DFT results

MoS2 (P-6m2), +1.5% isotropic strain within the (0001) plane / rev-vdW-DF2 / volume 19 Å³ per atom [measured: unstrained MoS2 (R3m): volume = 17.61 Å³/atom (diffraction)]